Calculated properties

A-type Y2O3 (P-3m1) by HSE06@PBE → calculated energy band gap 5.96 eV [experimental value: Y2O3 (Ia-3): band gap 5.6 eV (approximate)]
antifluorite Na₂Se (Fm3̄m, No. 225), +1% biaxial strain parallel to (111), zero out-of-plane strain by GW (G0W0 from PBE) → calculated energy band gap 3.47 eV
tetragonal lanthanum copper antimonide LaCuSb₂ (P4/nmm, No. 129), using the LaAgSb₂ cell parameters by PBE → calculated energy band gap 0.00 eV [experimental value: unstrained LaCuSb2 (P4/nmm): band gap 0 eV (a metal, no gap)]
rock-salt LiCl (Fm3̄m, No. 225), pressurized to 2 GPa by r2SCAN → calculated energy band gap 7.67 eV [experimental value: LiCl (rock salt, Fm-3m) at ambient pressure: band gap 9.4 eV (mostly low-temperature values)]
YScP2O8 (I-4m2) by PBE → calculated energy band gap 4.20 eV
trigonal Al₃AsSb₂ (P3m1, No. 156), uniaxially strained by -3% along [0001] by PBEsol → calculated energy band gap 0.41 eV
chalcopyrite LiInTe2 (I-42d) by HSE06@PBE → calculated energy band gap 2.21 eV [experimental value: band gap 1.5 eV (tetragonal, direct)]
w-BN (P6₃mc, No. 186), +1.5% shear deformation between [11̄00] and [0001] by PBEsol → calculated energy band gap 5.00 eV [experimental value: unstrained BN (hexagonal, P63/mmc): band gap 6.4 eV (approximate)]
tetragonal La₂PSe (P4/mmm, No. 123) by rSCAN → calculated energy band gap 0.00 eV
NaCaF3 (Pm-3m) by HSE06 → calculated energy band gap 7.07 eV
NaCl-type RbBr by HSE06@PBE → calculated energy band gap 5.47 eV [experimental value: band gap 7.4 eV (rocksalt)]
tetragonal potassium sodium copper oxide KNa₂CuO₂ (I4mm, No. 107), pressurized to 4 GPa by HSE06 → calculated energy band gap 3.36 eV
GaAlNAs (P3m1) by HSE06 → calculated energy band gap 0.00 eV
LiF (Fm-3m), +2% biaxial strain in the (111) plane by mBJ → calculated energy band gap 12.37 eV [experimental value: unstrained LiF (Fm-3m): band gap 13.6 eV (direct, at zone centre)]
NbRuPtCu (P4mm) by r2SCAN → calculated energy band gap 0.00 eV
tetragonal BaO₂, under biaxial strain of +2.4% in the (001) plane by GW (G0W0 from PBE) → calculated energy band gap 3.77 eV